Calculated properties

HSE06 gives W₂CoNi in Pmm2 a computed Eg of 0.00 eV. LDA predicts that TaRuNiCu in Pmmm ((001) in-plane biaxial strain of -2.4%, no out-of-plane cell relaxation) has a N(E) within ~0.2 eV of EF of 0.176 states/eV per atom, an average Fermi velocity of 4.400 10⁵ m/s, an E_strain of 31.72 meV/atom and an avg. in-plane stress (+ = tension) of -17.40 GPa. PET-OMat-S (machine-learned potential) predicts that ordered Sc₀.₅Al₀.₅N in I4₁/amd (-1.5% (110) biaxial strain) has a volume per atom of 9.9 Å³/atom. r2SCAN gives ordered AgIn₀.₅Al₀.₅TeSe in P1 a frequency of the lowest Γ-point optical mode (negative values denote imaginary frequencies) of 28.55 cm-1. TM gives TaVIr₂O₈ in Immm a N(E) within ~0.4 eV of EF of 0.341 states/eV per atom, a near-EF spin polarization of 19.63 % and a maximum atom-resolved spin moment of 1.092 μ_B. HSE06 gives HfTa₂W₃C₆ in P4/mmm (using the HfTa₂Nb₃C₆ cell parameters) a N(E) within ~0.4 eV of EF of 0.328 states/eV per atom. SevenNet-0+D3(BJ) (machine-learned potential) gives Cs2O8IBr in I-4m2 a maximum phonon frequency at Γ (simulation cell) of 794.7 cm-1. r2SCAN-L gives ScSb₃Se₄S₂ in Pm a me* of 0.35 mₑ. r2SCAN gives gamma′-tetracobalt nitride (+1.6% (001) biaxial strain) a theoretical density of 7.981 g cm⁻³, an average nearest-neighbor distance ⟨dNN⟩ of 2.012 angstrom, a minimum distance from Co to its nearest neighbors of 1.834 angstrom, a first-shell Co bond distance (max.) of 2.661 angstrom and a (001) out-of-plane strain of -0.956 %. LDA gives CaMgPb in Pnma a N(E) within ~0.4 eV of EF of 0.200 states/eV per atom. r2SCAN gives HfNi₂Si₂ in I4/mmm (+2% axial strain along [001] at fixed cross-section) a N(E) within ~0.2 eV of EF of 0.533 states/eV per atom, a directionally averaged bare plasma frequency of 5.344 eV, an intraband plasma frequency ωp (E ∥ ab) of 4.594 eV, a c-axis Drude plasma frequency of 6.593 eV, a ⟨ρλ⟩ (orientational average) of 9.974 10⁻¹⁶ Ω m² and a ρ0λ within the basal plane of 12.30 10⁻¹⁶ Ω m². r2SCAN predicts that TiV₂Co₆Sn₃ in Immm has a N(E) within ~0.4 eV of EF of 0.413 states/eV per atom, a near-EF spin polarization of 96.02 % and a maximum atom-resolved spin moment of 1.226 μ_B. PET-OMAD-S (machine-learned potential) predicts that HfZrGe in P4/nmm (remark: without LO-TO splitting) has a maximum zone-center phonon frequency (no LO-TO splitting) of 273 cm-1. HSE06 predicts that ordered Ru₃Zn₂Si₀.₅Ge₀.₅ in C2/m has a volume per atom of 13.2 Å³/atom. r2SCAN gives WMoTaC3 in P-6 (on the lattice of WMoCrC3) (remark: without LO-TO splitting) a maximum zone-center phonon frequency (no LO-TO splitting) of 748 cm-1. r2SCAN predicts that SrLuO₄ in Cm has a shear modulus (VRH average) of 18.66 GPa, a Hill Young's modulus EH of 52.43 GPa, a polycrystalline Poisson's ratio ν (Hill average) of 0.405, a longitudinal acoustic velocity (polycrystalline average) of 4.278 km s⁻¹, a polycrystalline transverse sound velocity of 1.709 km s⁻¹ and a Debye characteristic temperature from elastic data of 238.3 K. TM predicts that AlB2-type scandium diboride has a N(E) within ~0.4 eV of EF of 0.290 states/eV per atom. PBEsol gives CsMgZn3As3 in Pmm2 a volume per atom of 23.3 Å³/atom. PBEsol predicts that K₂CaSn₂S₄ in C2/m (remark: doubtful) has a direction-averaged optical dielectric constant of 5.807 and an orientationally averaged refractive index in the long-wavelength limit of 2.410. MACE-MPA-0 (machine-learned potential) gives Nb3Zn2 in I4/mmm a ΔEf of 0.02 eV/atom. PBEsol predicts that In₄PBiSb₂ in Amm2 has a shear modulus (VRH average) of 19.20 GPa, a Hill Young's modulus EH of 50.28 GPa, a polycrystalline Poisson's ratio ν (Hill average) of 0.310, a longitudinal acoustic velocity (polycrystalline average) of 3.423 km s⁻¹, a polycrystalline transverse sound velocity of 1.797 km s⁻¹ and a Debye characteristic temperature from elastic data of 186.7 K. MGGAC gives Ag9Cu in P4/mmm a N(E) within ~0.2 eV of EF of 0.253 states/eV per atom. SCAN+rVV10 predicts that TaPtSe₃Te in Cm has a ΔEf of -0.50 eV/atom. PET-MAD-S 1.6 (machine-learned potential) predicts that SnMoTe₄ in P-6m2 (remark: doubtful: it includes the strain energy of another functional's geometry) has a ΔEf of -0.05 eV/atom. r2SCAN predicts that Pt₃ZnGa₂ in P4/mmm (remark: without LO-TO splitting) has a maximum zone-center phonon frequency (no LO-TO splitting) of 196 cm-1. TM predicts that rocksaline MgMoN₂ (+2% [0001] uniaxial strain) has an E_strain of 5.794 meV/atom and an axial stress under uniaxial loading (tensile positive) of 9.842 GPa. r2SCAN gives GaAlBP3 in C2221 a frequency of the lowest Γ-point optical mode (negative values denote imaginary frequencies) of 126.2 cm-1, a direction-averaged lattice contribution to the thermal conductivity at 300 K of 46.03 W m-1 K-1 and a Tr(κL)/3 at 300 K with zero isotopic mass variance of 47.83 W m-1 K-1. rVV10 gives ordered Sb₂S₁.₅Se₀.₅Te in R3m a computed Eg of 0.23 eV. r2SCAN predicts that defect chalcopyrite manganese gallium selenide has a maximum atom-resolved spin moment of 4.330 μ_B. Measurements on it find an ordered moment of 4.8 μB (for Mn, neutron powder diffraction at 4.2 and 3 K). MS-B86bl gives chalcopyrite copper indium telluride (remark: doubtful: it includes the strain energy of another functional's geometry) a ΔEf of -0.26 eV/atom. When CuInTe2 (I-42d) is measured, the formation enthalpy is -107.1 kJ/mol. PET-OMAD-S (machine-learned potential) gives ordered Ba₀.₇₅Sr₀.₂₅Mg in Im-3m a ΔEf of -0.04 eV/atom. HSE06 predicts that PbZn₃Se₂STe in Cm has a computed Eg of 1.85 eV.